DFT results

HSE06 run on rhombohedral BaTiO3 (space group R3m), -2% uniaxial strain along [0001] finished: calculated energy gap = 3.85 eV; vs experiment: unstrained BaTiO3 (tetragonal, P4mm): band gap = 3.3 eV
PBE run on TaW₂ (space group Fmmm), +2.4% strain applied along the [001] axis finished: calculated energy gap = 0.00 eV
PBEsol run on ZnSiO₃ (space group R32), +2% biaxial strain parallel to (0001), zero out-of-plane strain finished: calculated energy gap = 2.82 eV
HSE06@PBE run on Na2TaNbO6 (space group R-3) finished: calculated energy gap = 4.11 eV
AM05 run on ZrSnS₄, freestanding sheet (remark: doubtful: the gap is so narrow that the bands may be crossed or inverted) finished: calculated energy gap = 0.13 eV
LAK run on CoRuGeSi (space group P4mm) finished: calculated energy gap = 0.00 eV
GW (G0W0@PBE) run on matlockite (PbFCl) (space group P4/nmm), -3% biaxial strain in the (100) plane finished: calculated energy gap = 5.15 eV; vs experiment: unstrained PbFCl (P4/nmm): optical gap = 4.59 eV (single crystal, transmission edge)
B3PW91 run on PbTe (space group P63/mmc), -4.5% biaxial strain in the (0001) plane, other dimensions held (remark: doubtful: the run may have ended in a false, metastable or unconverged electronic or spin state) finished: calculated energy gap = 0.00 eV; vs experiment: unstrained PbTe (phase not stated): band gap = 0.31 eV (300 K, at L point)